Computed values

Zr2AuCd (P4mm)
functional: r2SCAN
cell volume per atom: 20.7 Å^3/atom

K2CaSn2S4 (C2/m), +2.4% biaxial strain in the (100) plane
functional: PBEsol
cell volume per atom: 30.5 Å^3/atom

In2C (P63/mmc)
functional: HSE06
ΔH_f: 0.78 eV per atom

Y3PdZn3Si2 (P-62m)
functional: PET-OMat-S (machine-learned potential)
lowest zone-center optical phonon frequency (negative if imaginary): 109.0 cm⁻¹

Mg3ZnO4 (Cmmm), +3.6% biaxial strain in the (001) plane
functional: PET-MAD-S 1.6 (machine-learned potential)
cell volume per atom: 9.9 Å^3/atom

Li3LaBi2 (P-3m1)
functional: MS1
cell volume per atom: 24.0 Å^3/atom
lab value: volume = 24.06 Å³/atom (200 K, diffraction)

ordered Ba0.8Sr0.2Te (I4/mmm)
functional: PBEsol
static relative permittivity: 12.9

Zr3TiBi2As2 (P3m1), on the lattice of Zr3TiBi2P2
functional: PBEsol
lowest zone-center optical phonon frequency (negative if imaginary): 76.34 cm⁻¹

SiSSe (Ima2), +2% biaxial strain in the (010) plane, other dimensions held
functional: PET-OMAD-S+D3(BJ) (machine-learned potential)
remark: doubtful: it relaxed to a cell whose proportions differ from the given one's by over 8%
ΔE vs. the undeformed cell: 4.031 meV/atom
mean in-plane stress (negative in compression): 1.276 GPa

Zr3TiIn2C2 (P3m1)
functional: PET-MAD-S 1.6 (machine-learned potential)
compression modulus: 101 GPa

SrCaAuSb (F-43m)
functional: PBEsol
cell volume per atom: 27.3 Å^3/atom

InAl3P2Sb2 (R3m), +1.5% biaxial strain in the (0001) plane
functional: r2SCAN+D4+SOC
ΔE vs. the undeformed cell: 5.027 meV/atom
mean in-plane stress (negative in compression): 2.033 GPa

Ta2W2Ir (I4/mmm)
functional: HSE06
density of states N(E) averaged over approximately E_F ± 0.2 eV: 0.619 states/eV per atom

Sc4S4TeSe (C2/m)
functional: r2SCAN
lowest zone-center optical phonon frequency (negative if imaginary): 30.04 cm⁻¹

ordered MgS0.2Se0.8 (R3m)
functional: TASK
harmonic mean of the directional hole effective masses: 0.871 m₀

Cs3AuI2 (I4/mmm)
functional: PBEsol+D3
remark: without LO-TO splitting
highest-frequency Γ mode without LO–TO splitting: 85 cm⁻¹

CdTlSbTe (R3m)
functional: PET-OMat-S (machine-learned potential)
lowest zone-center optical phonon frequency (negative if imaginary): 20.99 cm⁻¹

ordered Sn0.25Si0.625Ge0.125 (Pm)
functional: PET-OMAD-S (machine-learned potential)
modulus of rigidity (Hill average): 35.12 GPa
aggregate Young's modulus Y (VRH): 89.63 GPa
maximum phonon frequency at Γ (simulation cell): 442.9 cm⁻¹
mixing energy relative to SnGe3 and SnSi3 in the R3m structure: 7.314 meV/atom
Poisson's ratio ν_H in the Hill approximation: 0.276
calculated Vickers hardness (empirical relation): 5.303 GPa

TiO2 (Ibam)
functional: HSE06
remark: doubtful: it includes the strain energy of another functional's geometry
ΔH_f: -3.15 eV per atom
lab value: TiO2 (tetragonal (γ)): formation enthalpy = -944 kJ/mol (298 K)

TaWPd2 (P4mm)
functional: RPA@r2SCAN
ΔH_f: -0.11 eV per atom

cubic antiperovskite Sr3NSb, -3% biaxial strain in the (001) plane
functional: SevenNet-l3i5 (machine-learned potential)
cell volume per atom: 27.4 Å^3/atom

SrNiSeO6 (P312)
functional: r2SCAN+rVV10
harmonic mean of the directional hole effective masses: 2.736 m₀

Cd2TaAlB8 (P6/mmm), on the lattice of Mg2TaAlB8
functional: LDA (VWN)
density of states N(E) averaged over approximately E_F ± 0.4 eV: 0.165 states/eV per atom

TaAu5 (C2/m)
functional: r2SCAN
remark: without LO-TO splitting
highest-frequency Γ mode without LO–TO splitting: 156 cm⁻¹

Sr2ZnO3 (Immm)
functional: r2SCAN+D3(BJ)
cell volume per atom: 14.4 Å^3/atom

Pb3Ge5 (R3m), on the lattice of Sn3Ge5
functional: r2SCAN
density of states N(E) averaged over approximately E_F ± 0.2 eV: 0.187 states/eV per atom

Ta2NbMo3 (R-3m)
functional: HSE06
density of states N(E) averaged over approximately E_F ± 0.2 eV: 0.476 states/eV per atom

In3AlP3Sb (Pmm2), +2% biaxial strain in the (100) plane
functional: HSE06
cell volume per atom: 27.1 Å^3/atom

rock-salt burnt lime, +1.8% shear strain between [110] and [001]
functional: r2SCAN+D4
remark: without LO-TO splitting
highest-frequency Γ mode without LO–TO splitting: 289 cm⁻¹
lab value: unstrained CaO (Fm-3m): highest zone-centre phonon = 295 cm⁻¹ (infrared dielectric response)

Zr2PdN (R3m), on the lattice of Ti2PdN
functional: r2SCAN
basal-plane ρλ: 11.60 10⁻¹⁶ Ω m²
ρλ along the c-axis: 59.06 10⁻¹⁶ Ω m²

K2RuO2F (P-3m1)
functional: BEEF-vdW
cell volume per atom: 14.9 Å^3/atom

Nb2W3Mo4 (P-3m1)
functional: PBEsol
density of states N(E) averaged over approximately E_F ± 0.2 eV: 0.496 states/eV per atom